Calculated properties

Compound; Space group; System; Functional; Remark; Result; experiment
Ga2AgPTe2; I-4m2; -; SevenNet-0 (machine-learned potential); -; wavenumber of the lowest-lying optical phonon at the Brillouin zone centre (negative if imaginary) 33.19 1/cm; -
CaSr2BaSe4; Cmmm; ε_biax = -1.5% in the (010) plane; DFT-LDA; -; theoretical E_g^dir 1.645 eV; -
Li2ZnGeS2Se2; C2; -; DD-PBE0; -; theoretical band gap 3.06 eV; -
C40 TaSi2; P6422; -; GGA-PBEsol; -; wavenumber of the lowest-lying optical phonon at the Brillouin zone centre (negative if imaginary) 105.4 1/cm; -
VFeRhPt; Pmmm; -; GGA-PBEsol; "doubtful; without LO-TO splitting"; maximum zone-center phonon frequency (no LO-TO splitting) 230 1/cm; -
Cd3SnSTe3; Pm; -; r²SCAN; -; mean atomic volume 27.9 Å³ per atom; -
Ga4NSbPAs; I-4; -; WC; doubtful: it includes the strain energy of another functional's geometry; formation energy -0.18 eV per atom; -
AlGaAsN; P3m1; -; r²SCAN; -; formation energy -0.38 eV per atom; -
Al7ZnBa2; P-4m2; -; GGA-PBEsol; -; "elastic constant C44 40.92 GPa; Hill-averaged Poisson ratio 0.234; longitudinal wave velocity of the polycrystalline aggregate 5.163 km/s; transverse acoustic velocity v_T in polycrystalline form 3.043 km/s; Debye temperature derived from elastic moduli 355.0 K"; -
Cd3Be3S2Se4; P3m1; -; r²SCAN+D3(BJ)-ATM; -; mean atomic volume 21.4 Å³ per atom; -
CuBa2O2F2; I4/mmm; -; vdW-DF2; -; formation energy -2.94 eV per atom; -
LiSrAs; P4/nmm; on the lattice of LiSrP; HISS+SOC; without LO-TO splitting; maximum zone-center phonon frequency (no LO-TO splitting) 429 1/cm; -
FeSi-type RuSi; P213; -0.5% uniaxial strain along [110]; GGA-PBEsol; -; mean atomic volume 12.9 Å³ per atom; -
SnSi5C6; P-4m2; -; GFN1-xTB (tight binding); -; wavenumber of the lowest-lying optical phonon at the Brillouin zone centre (negative if imaginary) 109.5 1/cm; -
GaCo2LiS4; I-42m; -; HSE; -; theoretical band gap 3.52 eV; -
Zn7HgS6Se2; P3m1; -; PET-OMAD-S (machine-learned potential); -; "elastic constant C44 25.06 GPa; Hill-averaged Poisson ratio 0.317; longitudinal wave velocity of the polycrystalline aggregate 4.633 km/s; transverse acoustic velocity v_T in polycrystalline form 2.399 km/s; Debye temperature derived from elastic moduli 291.2 K"; -
Al3CuTiPt; Pmm2; -; vdW-DF-cx; -; DOS within ~0.2 eV of E_F 0.508 states/eV per atom; -
InWZr2; P4/mmm; -; r²SCAN; -; mean atomic volume 20.5 Å³ per atom; -
AlTa8; I4/mmm; ε_biax = +0.5% in the (001) plane; r²SCAN; -; "unit cell dimension a 9.728 angstrom; c-axis lattice parameter 3.404 angstrom; crystal density 15.20 g/cm3; mean distance to the closest neighbouring atom 2.844 angstrom; shortest Al nearest-neighbour distance 2.845 angstrom; distance from Al to its farthest first-shell neighbor 2.845 angstrom"; -
Bi2OS2; P4/nmm; shear strain of +6.75% between the [001] and [100] directions; r²SCAN+D3(BJ); -; theoretical band gap 0.98 eV; Bi2OS2 (P4/nmm): optical gap 0.99 eV (from a Tauc plot that assumes a direct transition, at an unstated temperature, by diffuse reflectance, on a powder)
Ag2Ca2SeTeF2; P4mm; keeping the Sr2Ag2SeTeF2 lattice; PET-MAD-S 1.6 (machine-learned potential); -; wavenumber of the lowest-lying optical phonon at the Brillouin zone centre (negative if imaginary) 39.10 1/cm; -
ZnBaS2O8; R-3; -; HSE06+BSE; -; "E_b (lowest direct exciton) 1.101 eV; index of refraction at 589 nm (excitons included) 1.757"; -
ordered GaAs0.5Sb0.5; P3m1; at 4 GPa; r²SCAN; -; dilatation ΔV/V -5.724 %; -
Re2TaTi; Pmmm; -; GGA-PBEsol; -; bulk resistivity at room temperature 6.3 μΩ·cm; -